Calculated properties

Formula; Symmetry; System; Method; Remark; net spin moment [Bohr magnetons per atom]; observed
FeCoNi; P3m1; cell parameters taken from RuCoNi; DFT-PBEsol; -; 1.69; unstrained Fe0.3333Co0.3333Ni0.3333 (alloy, Fm-3m): saturation moment per atom 1.7 μB (5 K, SQUID magnetometry)
Pt10NiPd; Cm; -; DFT-r2SCAN; doubtful; 0.16; -